Simulation summary

Q: What does DFT-HSE06 give for MgCd2AsClI2 (Pm) (remark: without LO-TO splitting)?
A: The ω_max(Γ) is 301 cm-1.

Q: What does PET-OMAD-S (machine-learned potential) give for diplatinum silicide (Pt2Si) (I4/mmm) (remark: doubtful; without LO-TO splitting)?
A: The ω_max(Γ) is 328 cm-1.

Q: What does DFT-PBEsol give for TiMoN2 (Amm2) (remark: without LO-TO splitting)?
A: The ω_max(Γ) is 643 cm-1.

Task: estimate the DFT-r2SCAN result for Pt8NiPd (P4/m) (+1.6% biaxial strain in the (001) plane) (remark: without LO-TO splitting).
Answer: ω_max(Γ) 196 cm-1

Task: estimate the DFT-r2SCAN result for Ga2AlB2P5 (Cm) (lattice fixed to that of Ga2AlB2As5) (remark: without LO-TO splitting).
Answer: ω_max(Γ) 606 cm-1

Q: What does DFT-PBEsol give for WPt (Amm2) (remark: without LO-TO splitting)?
A: The ω_max(Γ) is 191 cm-1.

Task: estimate the MACE-MPA-0+D3(BJ) (machine-learned potential) result for AsSCl (P21/m) (remark: without LO-TO splitting).
Answer: ω_max(Γ) 341 cm-1

Task: estimate the DFT-HSE06 result for Rb2SnMg2Te4 (C2/m) (remark: without LO-TO splitting).
Answer: ω_max(Γ) 293 cm-1

Q: What does PET-OMAD-S (machine-learned potential) give for HgPb3S2Se2 (Pmm2) (remark: without LO-TO splitting)?
A: The ω_max(Γ) is 190 cm-1.

Task: estimate the DFT-PBEsol result for MnPt8 (I4/mmm) (sheared by +4.5% between the [100] and [001] axes) (remark: without LO-TO splitting).
Answer: ω_max(Γ) 222 cm-1

Q: What does DFT-HSE06 give for Ca4In (I4/m) (remark: without LO-TO splitting)?
A: The ω_max(Γ) is 167 cm-1.

Q: What does DFT-r2SCAN give for LiMgPdSn-type VFeCoSi (lattice fixed to that of VFeCoGa) (remark: without LO-TO splitting)?
A: The ω_max(Γ) is 314 cm-1.

Task: estimate the PET-MAD-S 1.6+D3(BJ) (machine-learned potential) result for Sn2GeSSe5 (P3m1) (sheared by +3.6% between the [11-20] and [1-100] axes) (remark: without LO-TO splitting).
Answer: ω_max(Γ) 331 cm-1

Task: estimate the rVV10 result for Ta6Te3S (Amm2) (-3% strain applied along the [010] axis) (remark: without LO-TO splitting).
Answer: ω_max(Γ) 282 cm-1

Experimentally, unstrained BP (zinc blende, F-43m) has a highest zone-centre phonon of 794 cm⁻¹ (300 K, Raman scattering).
Task: estimate the GFN1-xTB (tight binding) result for wurtzite boron phosphide (+1.5% (11-20) biaxial strain) (remark: without LO-TO splitting).
Answer: ω_max(Γ) 776 cm-1

As measured, unstrained CrSi2 (P6422) has a highest zone-centre phonon of 456 cm⁻¹ (single crystal, 295 K, circularly polarised Raman).
Task: estimate the DFT-PBEsol result for C40 chromium disilicide (P6222) (-1% (0001) biaxial strain) (remark: without LO-TO splitting).
Answer: ω_max(Γ) 491 cm-1

Q: What does DFT-r2SCAN give for InB3Sb2As2 (Amm2) (remark: without LO-TO splitting)?
A: The ω_max(Γ) is 609 cm-1.

Task: estimate the DFT-r2SCAN result for SrGa4O7 (C2/c) (-0.8% strain applied along the [001] axis) (remark: without LO-TO splitting).
Answer: ω_max(Γ) 829 cm-1

Task: estimate the DFT-r2SCAN result for RuIn2 (Fddd) (remark: without LO-TO splitting).
Answer: ω_max(Γ) 225 cm-1

Task: estimate the DFT-r2SCAN result for Ga2AsSb (P-4m2) (remark: without LO-TO splitting).
Answer: ω_max(Γ) 258 cm-1

Q: What does PET-MAD-S 1.6 (machine-learned potential) give for MgCdZnO3 (P3m1) (remark: without LO-TO splitting)?
A: The ω_max(Γ) is 599 cm-1.

Q: What does DFT-HSE06 give for Ba2SnGe (Amm2) (remark: without LO-TO splitting)?
A: The ω_max(Γ) is 165 cm-1.

Q: What does GFN1-xTB (tight binding) give for In2Al2NP3 (Pmm2) (+1.5% uniaxial strain along [010]) (remark: without LO-TO splitting)?
A: The ω_max(Γ) is 440 cm-1.

Task: estimate the optB88-vdW result for Ru2CoAl3 (P4/mmm) (remark: without LO-TO splitting).
Answer: ω_max(Γ) 371 cm-1